Computed values

When a sheet of GeSb2S4 is calculated with DFT-PBEsol (remark: doubtful), the ionisation energy is 5.02 eV.

When WS2 (P63/mmc) is calculated with PET-MAD-S 1.6+D3(BJ) (machine-learned potential), the volume is 18.0 Å3/atom. Measurements on it find a volume of 17.68 Å³/atom (diffraction).

When Sn2HfGeN4 (Cm) (+0.75% [100] uniaxial strain) is calculated with DFT-PBE, the volume is 15.9 Å3/atom.

When In2GaAlP4 (P3m1) is calculated with DFT-PBE, the computed band gap is 0.68 eV. In the lab, Al0.25Ga0.25In0.5P (alloy, F-43m) shows a band gap of 2.25 eV (disordered alloy, at direct-indirect crossover composition).

When SiGe9 (Imm2) is calculated with PET-OMat-S (machine-learned potential), the formation energy per atom is 0.01 eV per atom.

We ran optB88-vdW on Pt3CoGeSi3 (Pm) and found that its average DOS within approximately ±0.2 eV of the Fermi level is 0.306 states/eV per atom.

When Hf3Zr2O10 (I4/mmm) is calculated with MACE-MPA-0 (machine-learned potential), the volume is 11.1 Å3/atom.

When TaNbV2N4 (Pm) (+0.75% [100] uniaxial strain) is calculated with DFT-PBE, the volume is 9.9 Å3/atom.